DFT results

| compound | space group | case | functional | result | measured |
|---|---|---|---|---|---|
| fergusonite yttrium niobate | #15 | Li at the Nb position (LiNb), 1 in 8 | r2SCAN meta-GGA | cell parameter a 7.063 angstrom; unit cell dimension b 11.06 angstrom; unit-cell parameter c 5.054 angstrom; average distance from the dopant site to its 4 nearest neighbors 2.041 angstrom; ΔV_atom/V_atom 0.817 % | - |
| CaMg8Rh4 | I4/mmm | Pd substituting for Rh, 25% Pd | r2SCAN meta-GGA | cell parameter a 9.172 angstrom; unit-cell parameter c 5.761 angstrom; average distance from the dopant site to its 10 nearest neighbors 2.807 angstrom; ΔV_atom/V_atom 1.036 % | - |
| Co3NiP4 | #6 | Fe at the Co position (FeCo) (site 1 of 3), 1 in 12 | r2SCAN meta-GGA | cell parameter a 5.040 angstrom; unit cell dimension b 3.270 angstrom; unit-cell parameter c 5.557 angstrom; average distance from the dopant site to its 10 nearest neighbors 2.424 angstrom; ΔV_atom/V_atom -0.206 % | - |
| BInN2 | #122 | - | r2SCAN meta-GGA | cell parameter a 4.512 angstrom; unit-cell parameter c 7.578 angstrom | - |
| C4HfW3 | #12 | - | r2SCAN meta-GGA | cell parameter a 10.33 angstrom; unit cell dimension b 3.114 angstrom; unit-cell parameter c 5.473 angstrom; density 14.87 g/cm³; mean nearest-neighbor separation 2.157 angstrom; β (conventional cell) 99.08 deg | - |
| Pd20Te7 | #148 | Mo at the Pd position (MoPd) (site 1 of 4), 1 in 20 | r2SCAN meta-GGA | cell parameter a 11.94 angstrom; unit-cell parameter c 11.34 angstrom; average distance from the dopant site to its 10 nearest neighbors 2.815 angstrom; ΔV_atom/V_atom 0.418 % | - |
| C4Si3Ta | #156 | B at the C position (BC) (site 3 of 4), 1 in 16 | r2SCAN meta-GGA | cell parameter a 3.178 angstrom; unit-cell parameter c 10.52 angstrom; average distance from the dopant site to its 4 nearest neighbors 1.949 angstrom; ΔV_atom/V_atom 1.265 % | - |
| Al2Cu4Sr3 | #12 | - | r2SCAN meta-GGA | cell parameter a 11.24 angstrom; unit cell dimension b 4.346 angstrom; unit-cell parameter c 8.600 angstrom | - |
| Zr5Ti3N8 | P4/mmm | P substituting for N (site 2 of 5), 12.5% P | r2SCAN meta-GGA | cell parameter a 3.184 angstrom; unit-cell parameter c 19.45 angstrom; average distance from the dopant site to its 6 nearest neighbors 2.686 angstrom; ΔV_atom/V_atom 9.921 % | - |
| FLuO3Se | #11 | - | HSE06 hybrid DFT | cell parameter a 4.329 angstrom; unit cell dimension b 6.915 angstrom; unit-cell parameter c 6.499 angstrom | - |
| CoNiSi2V2 | #166 | - | r2SCAN meta-GGA | cell parameter a 3.866 angstrom; unit-cell parameter c 18.84 angstrom | - |
| Al3IrNiRh | #156 | Zn at the Al position (ZnAl) (next to 3 Ir, 2 Ni and 3 Rh), 1 in 18 | r2SCAN meta-GGA | cell parameter a 4.179 angstrom; unit-cell parameter c 5.126 angstrom; average distance from the dopant site to its 8 nearest neighbors 2.586 angstrom; ΔV_atom/V_atom -0.039 % | - |
| Bi2F2OS | #26 | Sb at the Bi position (SbBi) (7-fold site), 1 in 8 | r²SCAN+D3(BJ) | cell parameter a 3.787 angstrom; unit cell dimension b 7.754 angstrom; unit-cell parameter c 7.056 angstrom; average distance from the dopant site to its 7 nearest neighbors 2.598 angstrom | - |
| Sn$_{3}$Ti$_{5}$ | P6$_{3}$/mcm | K atom occupying a Ti lattice site (15-fold site), 1 in every 20 substituted | r2SCAN meta-GGA | cell parameter a 8.073 angstrom; unit-cell parameter c 5.502 angstrom; average distance from the dopant site to its 15 nearest neighbors 3.361 angstrom; ΔV_atom/V_atom 2.960 % | - |
| ordered PbSe0.75Te0.25 | #123 | P at the Te position (PTe), 1 in 4 | r2SCAN meta-GGA | cell parameter a 4.394 angstrom; unit-cell parameter c 12.48 angstrom; average distance from the dopant site to its 6 nearest neighbors 2.950 angstrom; ΔV_atom/V_atom -2.591 % | - |
| Hf3Ta2Ge3 | P63/mcm | - | r2SCAN meta-GGA | cell parameter a 7.852 angstrom; unit-cell parameter c 5.393 angstrom | - |
| Rb2TeO2F4 | I4/m | - | HSE06 hybrid DFT | cell parameter a 6.033 angstrom; unit-cell parameter c 10.03 angstrom; density 3.699 g/cm³; mean nearest-neighbor separation 2.125 angstrom; shortest interatomic contact 1.800 angstrom | - |
| Pt2S3Se | - | Rh substituting for Pt (site 3 of 3) in a sheet, 1 in 12 | r2SCAN meta-GGA | cell parameter a 3.568 angstrom; unit cell dimension b 12.40 angstrom; thickness between the outermost atoms 2.865 angstrom; average distance from the dopant site to its 6 nearest neighbors 2.419 angstrom; relative change in area per atom -0.154 % | - |
| Al3CuTi2 | #156 | Pt at the Cu position (PtCu), 1 in 4 | r2SCAN meta-GGA | cell parameter a 2.848 angstrom; unit-cell parameter c 13.25 angstrom; average distance from the dopant site to its 12 nearest neighbors 2.761 angstrom; ΔV_atom/V_atom 0.588 % | - |
| ordered Zr0.5Ti1.5CSe | #156 | vanadium at the Ti position (site 3 of 3), 8.33% V | r2SCAN meta-GGA | cell parameter a 3.321 angstrom; unit-cell parameter c 11.83 angstrom; average distance from the dopant site to its 3 nearest neighbors 2.127 angstrom; ΔV_atom/V_atom -0.478 % | - |
| tetragonal magnesium orthotitanate | - | Zr at the Ti position (ZrTi), 1 in 4 | r2SCAN meta-GGA | cell parameter a 6.025 angstrom; unit-cell parameter c 8.459 angstrom; average distance from the dopant site to its 6 nearest neighbors 2.088 angstrom; ΔV_atom/V_atom 2.532 % | - |
| polar orthorhombic zirconium dioxide | - | - | HSE06 hybrid DFT | cell parameter a 5.268 angstrom; unit cell dimension b 5.058 angstrom; unit-cell parameter c 5.083 angstrom; density 6.043 g/cm³; mean nearest-neighbor separation 2.063 angstrom; shortest interatomic contact 2.034 angstrom | a = 5.26, b = 5.068, c = 5.077 Å (diffraction, on the paper's own axes); ZrO2 (α, P21/c): density 5.68 g/cm³ |
| Ag2Au | #70 | Pd at the Au position (PdAu), 1 in 8 | r2SCAN meta-GGA | cell parameter a 5.854 angstrom; unit cell dimension b 5.852 angstrom; unit-cell parameter c 24.15 angstrom; average distance from the dopant site to its 12 nearest neighbors 2.884 angstrom; ΔV_atom/V_atom -0.780 % | - |
| Ca2PtAu | Amm2 | La substituting for Ca (next to 4 Au and 3 Pt), 1 in 12 | r2SCAN meta-GGA | cell parameter a 4.513 angstrom; unit cell dimension b 3.990 angstrom; unit-cell parameter c 10.74 angstrom; average distance from the dopant site to its 7 nearest neighbors 3.065 angstrom; ΔV_atom/V_atom 1.181 % | - |